DFT results

crystal, symmetry, system, method, remark, ionization energy [eV], experimental value
ZrOS (zirconium oxysulfide), "P2_13, cubic", "(001) slab, 11.5-Å-thick slab", HSE06@PBE, -, 5.54, -
CaF2 (calcium fluoride), "Fm-3m, cubic", "(111) slab, 12.5-Å-thick slab", DFT (PBE), -, 7.68, "CaF2 (Fm-3m): ionisation energy = 11.96 eV (printed as work function, counted from valence band top)"
LiPbOI, C2/m, "(010) surface, 10.1 Å film", DFT (PBEsol), -, 5.74, -
BiSbSeTe2, -, two-dimensional structure, SCAN, -, 5.33, -
MoS6Se2W3, "Cm, monoclinic", "two-dimensional structure, layer count 2", HSE06@PBE, doubtful, 4.99, -
HfTiO4 (hafnium titanate), "P-42_1m, tetragonal", "(100) slab, 7.1-Å-thick slab", AM05, -, 7.38, -
In2AlPAs2, P3m1, "(11-20) surface, 6.3 Å film", PBEsol+D3, -, 5.16, -
ferroelectric LiNbO3, R3c, "(11-20) surface, 7.7 Å film", DFT (PBE), -, 7.24, -
BrGe2P, "Pmn2_1, orthorhombic", "two-dimensional structure, layer count 2", rev-vdW-DF2, -, 5.68, -
C2SiTi, "P6_3mc, hexagonal", "(11-20) slab, 6.4-Å-thick slab", DFT (PBE), -, 4.49, -
Cs2MgCdBr6, P-3m1, "(10-10) surface, 6.6 Å film", DFT (PBEsol), -, 5.80, -
Sc4O3Se2S, C2, "(100) surface, 17.5 Å film", DFT (PBE), "doubtful: the cells may differ in a second way, such as a distortion that only some of them made, so their differences needn't come from the stated change", 4.42, -
wurtzite cadmium selenide, -, "(11-20) slab, 8.6-Å-thick slab", revTPSS, -, 5.89, CdSe (P63mc): ionisation energy = 6.62 eV (photoemission)
HSi4, -, "two-dimensional structure, H → F in the outermost H layer", DFT (PBE), -, 6.62, -
CdHgTe3Zn, "Imm2, orthorhombic", "(100) slab, 4.5-Å-thick slab", DFT (PBEsol), -, 5.14, -
orthorhombic vanadium(V) oxide, "Pmmn, orthorhombic", "(010) slab, 17.3-Å-thick slab", DFT-LDA, -, 6.87, -
3R-molybdenum diselenide, -, "two-dimensional structure, layer count 3", PBE+D3(BJ), doubtful, 5.00, -
rock-salt potassium hydride, -, "(110) slab, 7.9-Å-thick slab", HSE06 hybrid DFT, -, 4.11, -
CuN3Si2, "Cmc2_1, orthorhombic", "(110) slab, 9.5-Å-thick slab", DFT (PBEsol), -, 4.74, -
InP (indium(III) phosphide), -, "slab model of the (110) surface, thickness ~13 Å, Sb replacing the outermost P atoms", DFT (PBE), -, 4.28, -
MgZnHgTe3, Imm2, "(100) surface, 6.7 Å film", DFT (PBEsol), -, 5.15, -
CGeSi2, "P3m1, trigonal", "(11-20) slab, 3.4-Å-thick slab", r2SCAN meta-GGA, -, 5.03, -
zinc-blende gallium(III) phosphide, -, "(110) slab, 11.5-Å-thick slab", PBE+D3(BJ), -, 5.34, ionisation energy = 5.95 eV ((110) face)
AlAuC2N4, "C2/m, monoclinic", "(010) slab, 7.9-Å-thick slab", HSE06 hybrid DFT, -, 6.33, -